Computed values

calcium rhodium aluminum silicide (CaRhAlSi2) [I-4m2] was studied in DFT-PBEsol, where its density of states within about 0.2 eV of the Fermi energy equals 0.304 states/eV per atom, its G_VRH equals 64.88 GPa, its polycrystalline Young's modulus (Hill) equals 163.7 GPa, its elastic constant C11 equals 176.5 GPa, its elastic constant C12 equals 66.38 GPa and its elastic constant C13 equals 81.41 GPa.
ordered AlP0.5As0.5 [Pmc21] (uniaxial strain ∥ [100]: +0.5%) was studied in DFT-PBEsol, where its average volume per atom equals 21.7 Å³ per atom.
Within DFT (LDA), ZnAl2Te4 [Fd-3m] is found to have an average volume per atom of 26.1 Å³ per atom.
Within DFT-HSE06, intermetallic Mg2LiAg [Fm-3m] (remark: doubtful: it includes the strain energy of another functional's geometry) is found to have a formation energy of -0.20 eV per atom.
Within r2SCAN0, ordered GaAs0.2Sb0.8 [I-4m2] is found to have a calculated lowest direct band-gap energy E_dir of 1.289 eV. Experiment gives GaAs0.2Sb0.8 (alloy, F-43m) a band gap of 0.68 eV (polycrystal, 300 K, optical).
Within DFT-r2SCAN, intermetallic Au5Sn [C2] is found to have a density of 16.60 g cm⁻³, an average nearest-neighbor distance of 2.914 angstrom, a unit-cell parameter a of 8.946 angstrom, a b-axis length of 5.135 angstrom, a cell parameter along the c axis of 5.705 angstrom and a β (conventional cell) of 122.6 degrees. In the lab, Au5Sn (ζ', hcp, R32) shows a density of 17.08 g/cm³.
intermetallic FePt4Ni4 [I4/mmm] was studied in DFT-r2SCAN, where its formation energy equals -0.20 eV per atom.
Within DFT-PBEsol, MgSiO3 post-perovskite [Cmcm] (+1% uniaxial strain along [010]) is found to have a static dielectric constant ε0 of 14.8. Experimentally, unstrained MgSiO3 (phase not stated) has a static permittivity of 6 (ceramic, at 1 MHz).
TiMnRhPb [F-43m] was studied in DFT-HSE06 (remark: doubtful), where its calculated lowest direct band-gap energy E_dir equals 1.116 eV.
calcium aluminum selenide (CaAl2Se4) [I-4] was studied in DFT-r2SCAN, where its density equals 3.639 g cm⁻³, its average nearest-neighbor distance equals 2.466 angstrom, its unit-cell parameter a equals 6.576 angstrom, its cell parameter along the c axis equals 8.651 angstrom and its mean Ca-site bond distance (CN = 4) equals 2.945 angstrom.
Within DFT-r2SCAN, SnSe [I4/m] is found to have a static dielectric constant ε0 of 14.3. In the lab, SnSe (orthorhombic, distorted NaCl, Pnma) shows a static permittivity of 45.
calcium yttrium indium sulfide (CaY2InS) [P4/mmm] was studied in BLYP+U, where its average volume per atom equals 29.4 Å³ per atom.
Heusler Co2MnSi [Fm-3m] (+3% biaxial strain parallel to (110)) was studied in WC, where its magnetic moment per atom equals 1.25 μB per atom. In the lab, unstrained Co2MnSi (Heusler L2_1, Fm-3m) shows a saturation moment per atom of 1.25 μB (low temperature magnetometry).
Within PBEsol+DMFT, intermetallic Zr2Ru [P-3m1] is found to have a calculated electronic band gap of 0.00 eV.
Zr2N2Se [P-3m1] was studied in DFT-r2SCAN, where its density equals 6.255 g cm⁻³, its average nearest-neighbor distance equals 2.306 angstrom, its unit-cell parameter a equals 3.651 angstrom, its cell parameter along the c axis equals 6.657 angstrom and its mean Zr-site bond distance (CN = 4) equals 2.157 angstrom.
Within DFT-r2SCAN, Mg2Zn2SnGeO8 [C2/m] is found to have a calculated lowest direct band-gap energy E_dir of 2.896 eV.